Calculated properties

DFT (PBEsol) predicts that monoclinic Pd3Si4 in No. 12 ((001)-plane biaxial strain: +1%) has a calculated band-gap energy of 0.00 eV.
HSE06 hybrid DFT gives orthorhombic Hf3SiO in No. 63 a volume per atom of 15.9 A^3/atom.
DFT (PBEsol) gives tetragonal BaTa4C6 in No. 123 a heat of formation of 0.57 eV atom⁻¹.
vdW-DF-C09 predicts that monoclinic FeHgO in No. 12 (FM state) has a net magnetization of 0.97 μ_B/atom.
r2SCAN meta-GGA predicts that trigonal BaZrPd2Sb2 in No. 164 (ε_biax = +3% in the (0001) plane, all other strains zero) has an average DOS within approximately ±0.2 eV of the Fermi level of 0.462 states/eV per atom, an energy relative to the unstrained structure of 27.67 meV atom⁻¹ and an average in-plane stress (tensile positive) of 5.564 GPa.
r2SCAN meta-GGA gives cubic PdAl2 in No. 225 (P = 4 GPa) a volume per atom of 16.6 A^3/atom.
HSE06 hybrid DFT gives Ga4Bi3Sb in I4mm a calculated band-gap energy of 0.00 eV.
r2SCAN meta-GGA gives orthorhombic Cs2PtAs2 in No. 63 a mass density of 5.872 g/cm3, a mean nearest-neighbour distance of 2.893 angstrom, a cell length a of 7.048 angstrom, a lattice parameter b of 15.01 angstrom, a c of 6.530 angstrom and an avg. NN distance at the As site (3 neighbors) of 2.480 angstrom.
r2SCAN meta-GGA gives orthorhombic Ti4IrZn3 in No. 47 (remark: doubtful: it relaxed to a cell whose proportions differ from the given one's by over 8%) a Θ_D (elastic) of 320.8 K.
Measurements on CO2 (Pa-3) find a volume of 14.82 Å³/atom (150 K, diffraction). r2SCAN+D3(BJ)-ATM predicts that orthorhombic CO2 in No. 60 has a volume per atom of 14.4 A^3/atom.
In the lab, AgCNS (Pnnm) shows a volume of 20.16 Å³/atom (diffraction). DFT (PBEsol) predicts that orthorhombic AgCNS in Pnnm has a volume per atom of 19.6 A^3/atom.
GW (G₀W₀@HSE06) predicts that GeCl3 in R-3 (at 4 GPa) (remark: doubtful: the result may owe much to the strain of another method's geometry) has a R(589 nm) of 8.130 %, a n at 589 nm of 1.798, a n at 193 nm of 2.147 and an absorption index k at 193 nm of 0.000.
PET-MAD-S 1.6 (machine-learned potential) gives orthorhombic RbAg3Cl6 in No. 65 (remark: without LO-TO splitting) a highest optical phonon frequency at Γ of 279 cm-1.
optPBE-vdW gives monoclinic MnPd2 in No. 12 a heat of formation of -0.24 eV atom⁻¹.
MN12-SX gives Mg3Nb6O11 in P-3m1 a calculated minimum vertical band gap of 1.832 eV.
GW (G₀W₀@PBEsol) predicts that orthorhombic GaAl2PAs2 in No. 44 ((100)-plane biaxial strain: -1%) has a calculated minimum vertical band gap of 2.333 eV.